DFT results

When Heusler Co2FeGe in Fm-3m is calculated with DFT-r2SCAN, the maximum on-site magnetic moment is 3.12 Bohr magnetons, the saturation magnetisation μ_0M_s is 1.51 T, the absolute spin polarisation at the Fermi level is 100 % and the energy gain of the FM state over the most stable alternative spin configuration is 179 meV per magnetic atom. When Co2FeGe (Fm-3m) is measured, the saturation moment per atom is 1.385 μB (full-Heusler).